Simulation summary

formula  space group  experimental value  functional  shear modulus [GPa]  Young's modulus [GPa]
TlCu4S3  P4/mmm  -  r²SCAN  18  49
Co₄Fe₅  I4/mmm, no. 139  -  r²SCAN  112  282
In₂CaC₂  P3̄m1, no. 164  -  r²SCAN  68.2  166
Cd5TeS4  I-4  -  r²SCAN+rVV10  16  43
alpha-Ca₂SiO₄  P3̄m1, no. 164  Ca2SiO4 (phase not stated): Young's modulus 140 GPa  r²SCAN  48  122
BeFe  P4/mmm, no. 123  -  r²SCAN  89  224
VTi₄N₄  I4/m, no. 87  -  r²SCAN  155  378
CaAs2O6  P-31m  -  r²SCAN  73  185
FeRbSi₂O₆  C2/c, no. 15  -  r²SCAN+U  67  171
Li2GeTe3  Cc  -  r²SCAN  9  25
CoRa₂Si₂O₇  C2/c, no. 15  -  r²SCAN+U  32  85
Ba₂Cs₂O₃  P2₁/c, no. 14  -  r²SCAN  8  23
ordered Cd₀.₂Zn₀.₈S  Imm2, no. 44  -  r²SCAN  31  81
RuTc  P6̄m2, no. 187  -  r²SCAN  189  477
MgCoGa  Cmcm  -  r²SCAN  67  166
YNb2O5N  P21/c  -  r²SCAN  84  216
omega-phase Zr  -  shear modulus 45.1 GPa (ultrasonic interferometry at 6.9-10.9 GPa), Young's modulus 118.3 GPa (ultrasonic velocities)  r²SCAN  50  129
Pt5AgSi  P4/mmm  -  r²SCAN  61.6  169
Heusler MnNi₂Ge  -  -  r²SCAN  35  99
In4AsP3  I-42m  -  r²SCAN  33  85
Al₃MnY₂  R3̄m, no. 166  -  r²SCAN  60.8  145
Nb₂TiZnO₈  P2, no. 3  -  r²SCAN+rVV10  65  174
Os₃Cr  P6₃/mmc, no. 194  -  r²SCAN  211  524
antiperovskite Mn4N  Pm-3m  -  r²SCAN  92  224
Au₄Ta  I4/m, no. 87  -  r²SCAN  25  72
sillenite Bi₁₂GeO₂₀  -  shear modulus 32 GPa, Young's modulus 82 GPa  r²SCAN  33  84
BaTe₄O₉  C2/c, no. 15  -  r²SCAN  19  47
TaCaN₂  R3̄m, no. 166  -  GGA-PBEsol  157  379
Mn3GaC  Pm-3m  -  r²SCAN  70  174
NiMg₂La  Cmcm, no. 63  -  r²SCAN  18  48
Co7NiSi16  Fm-3m  -  r²SCAN  84  221
MgAl2S4  I-4  -  r²SCAN  24  61